Computed values

## MoV2S6 (R-3)
rVV10 results
volume: 17.8 Å³ per atom

## ZnReO3 (R-3)
DFT-HSE06 results
volume: 10.2 Å³ per atom

## ordered Hf0.5Zr0.5Mo (P4/mmm)
DFT-PBEsol results
volume: 17.8 Å³ per atom

## SrMg7O8 (P3m1)
DFT-HSE06 results
volume: 12.9 Å³ per atom

## Cd2OS (P3m1)
r2SCANh results
volume: 20.4 Å³ per atom

## Mg2Cd5S7 (R3m)
DFT-PBEsol results
volume: 24.1 Å³ per atom

## A15 Cr3Si, biaxial ε_∥ = -1.2%, (001) plane
DFT-HSE06 results
volume: 10.8 Å³ per atom
experiment: unstrained Cr3Si (Pm-3n): volume 11.81 Å³/atom (diffraction)

## Ca2LaSc (P4mm)
DFT (LDA) results
volume: 32.3 Å³ per atom

## CaZn2PI3 (Pm)
DFT-r2SCAN results
volume: 33.9 Å³ per atom

## In6PSb5 (C222), at a pressure of 2 GPa
optPBE-vdW results
volume: 33.5 Å³ per atom

## BaSrCu3O5 (Amm2)
AM05 results
volume: 14.0 Å³ per atom

## Na6H4IBr (C2/m)
DFT-PBEsol results
volume: 19.6 Å³ per atom

## Li2YScSeS3 (Pm)
DFT-r2SCAN results
volume: 19.9 Å³ per atom

## ordered In0.5Al0.5Sb (P-4m2), at a pressure of 2 GPa
DFT-r2SCAN results
volume: 31.0 Å³ per atom

## ScZn3GaO6 (R3m)
DFT-r2SCAN results
volume: 11.5 Å³ per atom

## Na4TlI5 (Immm)
vdW-DF3-opt1 results
volume: 34.6 Å³ per atom

## TiW2N3 (P63mc)
DFT-PBEsol results
volume: 11.7 Å³ per atom

## Na4AgI5 (Immm)
DFT-HSE06 results
volume: 33.0 Å³ per atom

## Al3PAs2 (P63mc), -1% uniaxial strain parallel to [1-100]
PET-OMAD-S+D3(BJ) (machine-learned potential) results
volume: 21.4 Å³ per atom

## ordered Mg0.75Zn0.25S0.75Te0.25 (R3m)
r2SCAN+rVV10 results
volume: 24.0 Å³ per atom

## NbPO5 (P4/nmm)
DFT-PBEsol results
volume: 12.1 Å³ per atom
experiment: NbPO5 (P4/n): volume 11.97 Å³/atom (diffraction)

## ordered Hg0.4Zn0.6S0.6Te0.4 (R3m)
DFT-r2SCAN results
volume: 25.5 Å³ per atom

## In2O3 (P31c)
DFT-r2SCAN results
volume: 13.6 Å³ per atom
experiment: In2O3 (R-3c): volume 12.61 Å³/atom (diffraction)

## beta-V2N (P-31m)
SCAN+rVV10 results
volume: 10.3 Å³ per atom